Calculated properties

Crystal, Space group, Case, experiment, Method, Theoretical cell absorber Eg [eV]
ordered CdTe0.8S0.2, R3m, -, -, "HSE06, with r2SCAN's spin-orbit correction", 0.93
SnBaS3, Pnma, -, -, "HSE06, with r2SCAN's spin-orbit correction", 1.73
AlInTeS2, Cmc21, -, -, "HSE06, with r2SCAN's spin-orbit correction", 1.96
AlInCu2Se4, I-4, -, -, "HSE06, with r2SCAN's spin-orbit correction", 1.48
palladium(II) selenide, P42/mbc, -, "PdSe (B34, P42/m): band gap = 0.2 eV (polycrystal, thermal gap, n-type)", "HSE06, with r2SCAN's spin-orbit correction", 0.89
Ag4SO4Te, P213, -, -, "HSE06, with r2SCAN's spin-orbit correction", 1.77
ordered Mg0.75Zn0.25Te, P-43m, -, -, "HSE06, with r2SCAN's spin-orbit correction", 2.56
ZnBeSi2P4, I-4, -, -, "HSE06, without spin-orbit coupling", 1.95
Mo3Li2S4, P1, -, -, "HSE06, with r2SCAN's spin-orbit correction", 2.16
SnTi2O6, Pbcn, "light: sun, lifetime: 1, gap: HSE06, bands: semilocal", -, "HSE06, with r2SCAN's spin-orbit correction", 4.25
ullmannite-type IrSbSe, -, "light: sun, lifetime: 1, gap: G0W0, bands: semilocal", -, "G0W0@r2SCAN, with r2SCAN's spin-orbit correction", 1.67
Ge4Se3S, P-1, -, "GeS0.25Se0.75 (alloy, Pnma): band gap = 1.27 eV (nanostructure, diffuse reflectance)", "HSE06, with r2SCAN's spin-orbit correction", 1.44
tellurium disulfide, R-3m, -, -, "HSE06, with r2SCAN's spin-orbit correction", 0.69
Y2Ba3O6, I4/mmm, -, -, "HSE06, with r2SCAN's spin-orbit correction", 3.99
BeCd4Te5, I-4, "light: 638, lifetime: 1, gap: G0W0, bands: semilocal", -, "G0W0@r2SCAN, with r2SCAN's spin-orbit correction", 1.96
Zn4CdSe4S, Imm2, -, -, "HSE06, with r2SCAN's spin-orbit correction", 2.21